Simulation summary

[GGA-PBE] rock salt sodium chloride (No. 225): average volume per atom = 23.2 Å³/atom [experiment: volume 21.99 Å³/atom (293 K, diffraction)]
[GGA-PBEsol] ordered Ge0.5Si0.5C (No. 115), uniaxial strain ∥ [001]: +1%: average volume per atom = 11.1 Å³/atom
[GGA-PBEsol] wurtzite zinc sulfide (No. 186), uniaxial strain ∥ [0001]: -1%: average volume per atom = 19.1 Å³/atom [experiment: unstrained ZnS (P63mc): volume 19.81 Å³/atom (diffraction)]
[GGA-PBEsol] cubic antiperovskite Ca3NSb, uniaxial strain ∥ [001]: -0.8%: average volume per atom = 22.0 Å³/atom [experiment: unstrained Ca3NSb (Pm-3m): volume 22.87 Å³/atom (diffraction)]
[r²SCAN] GaB2As2Sb (I-4m2): average volume per atom = 18.1 Å³/atom
[rigid-ion Morse (force field)] Zn2MgO3 (No. 156), uniaxial strain ∥ [0001]: +1%: average volume per atom = 11.9 Å³/atom
[SCAN] β-lithium antimonide: average volume per atom = 17.5 Å³/atom [experiment: volume 17.75 Å³/atom (diffraction)]
[GGA-PBEsol] AlGa2As3 (No. 119), uniaxial strain ∥ [100]: +1.5%: average volume per atom = 23.2 Å³/atom
[LDA] zinc-blende AlP (F-43m): average volume per atom = 20.0 Å³/atom
[GGA-PBEsol] fcc rhenium: average volume per atom = 14.6 Å³/atom [experiment: Re (P63/mmc): volume 14.71 Å³/atom (diffraction)]
[Stillinger-Weber (force field)] ordered ZnS0.5Te0.5 (No. 115), (001)-plane biaxial strain: +1.5%: average volume per atom = 24.5 Å³/atom
[GGA-PBEsol] Ni2LaGe2 (No. 139): average volume per atom = 16.9 Å³/atom